Computed values

1. GaBIn2P4 (P-4m2, no. 115), 3/3 superlattice: HSE06@PBE calculated E_g 1.16 eV
2. SnSi3 (P3m1, no. 156): PBEsol calculated E_g 0.00 eV
3. Cu2NiCo (P3m1, no. 156): r²SCAN calculated E_g 0.00 eV
4. lead titanate (Amm2, no. 38): GLLB-SC calculated E_g 3.28 eV
5. Pt2Ru2GeSi3 (Pm, no. 6): WC calculated E_g 0.00 eV
6. InGaScN3 (Pc, no. 7), 2/2 superlattice: AM05 calculated E_g 1.30 eV
7. InSe, sheet, two layers, turned 180°, Se over In: HSE06@PBE calculated E_g 1.65 eV
8. WMoSe2S2 (P-6m2), 2 + 2 superlattice: PBE0 calculated E_g 1.79 eV [expt.: WMoSe2S2 (alloy, P63/mmc): optical gap 1.74 eV (nanostructure, UV-Vis absorbance)]
9. Hf3CN (R-3, no. 148): LDA calculated E_g 0.00 eV
10. ZnMgSe2 (Pmc21, no. 26), 1/1 superlattice: PBE calculated E_g 1.94 eV
11. gallium selenide, nanosheet: HSE06 calculated E_g 2.97 eV
12. MnP-type palladium monogermanide: revPBE calculated E_g 0.00 eV
13. Ni2Pt4CoFe (Pmmm, no. 47), 1/1 superlattice: r²SCAN calculated E_g 0.00 eV
14. Hf2GeSiO8 (I-4, no. 82): PBE calculated E_g 4.40 eV
15. Bi2Te3, sheet, two layers, turned 180°, Te over a deeper Te: rev-vdW-DF2 calculated E_g 0.64 eV
16. Pb2Sn2Se2TeS (P4/mmm), 1 + 1 superlattice: rSCAN calculated E_g 0.00 eV
17. PbCl2, sheet: HSE06@PBE calculated E_g 4.05 eV
18. Mo2As2O (R-3m): r²SCAN calculated E_g 0.00 eV
19. CsLuS2 (R-3m): HSE06@PBE calculated E_g 3.07 eV
20. GeSb2S4, nanosheet, 2L, θ = 180°, S atop Sb: rev-vdW-DF2 calculated E_g 0.00 eV
21. PbBaAsI (Pmm2, no. 25): HSE06 calculated E_g 0.52 eV
22. Sn2STe (R-3m, no. 166): PBEsol calculated E_g 0.00 eV
23. HgCdSe2 (P3m1, no. 156), 2/2 superlattice: PBEsol calculated E_g 0.00 eV
24. CaBrCl (F-43m), 1 + 1 superlattice: HSE06 calculated E_g 5.65 eV